Simulation summary

| crystal | symmetry | system | functional | remark | result | observed |
|---|---|---|---|---|---|---|
| orthorhombic S$_{12}$Se$_{4}$TaVW$_{6}$ | Imm2, #44 | - | HSE06+D3(BJ) | - | largest on-site spin moment 1.601 μ_B | - |
| tetragonal Ba$_{2}$CuO$_{7}$Si$_{2}$ | P-42$_{1}$m, #113 | at 6 GPa | r²SCAN+rVV10 | - | largest on-site spin moment 0.700 μ_B | - |
| trigonal Cs$_{2}$F$_{6}$Fe | P-3m1, #164 | spins alternating (10-11) planes | DFT (r2SCAN) | - | largest on-site spin moment 3.413 μ_B | - |
| rhombohedral BaF$_{6}$Os | R-3m, #166 | at 2.5 GPa | rMS-RPBEl | - | largest on-site spin moment 1.614 μ_B | - |
| cubic ordered Hf$_{0.5}$Zr$_{1.5}$Co | Fd-3m, #227 | - | DFT (PBE) | - | largest on-site spin moment 0.000 μ_B | - |
| WMn4Al | F-43m | - | PBEsol+SOC | doubtful | largest on-site spin moment 0.337 μ_B | - |
| triclinic C$_{20}$H$_{14}$MnS$_{10}$ | P-1, #2 | - | rVV10 | - | largest on-site spin moment 3.212 μ_B | - |
| cubic americium dioxide | Fm-3m, #225 | +2.25% biaxial strain in the (001) plane, other dimensions held | DFT (PBEsol) | - | largest on-site spin moment 4.814 μ_B; strain energy 18.11 meV atom⁻¹; avg. in-plane stress (+ = tension) 9.653 GPa | - |
| tetragonal oxygen | P4$_{2}$/mnm, #136 | at 1.5 GPa | ωB97X | - | largest on-site spin moment 0.838 μ_B | - |
| trigonal CaMnNa$_{2}$O$_{8}$P$_{2}$ | P-3m1, #164 | - | HLE16 | - | largest on-site spin moment 4.690 μ_B | - |
| cubic perovskite strontium ferrate(IV) | Pm-3m, #221 | spins 120° spiral | hybrid DFT (HSE06) | - | largest on-site spin moment 3.534 μ_B | SrFeO3 (Pm-3m): ordered moment 2.96 μB (for Fe, at 2 K, by neutron diffraction, on a single crystal) |
| tetragonal CoCu$_{2}$O$_{2}$Se$_{2}$Sr$_{2}$ | I4/mmm, #139 | - | hybrid DFT (HSE06) | - | largest on-site spin moment 2.447 μ_B | - |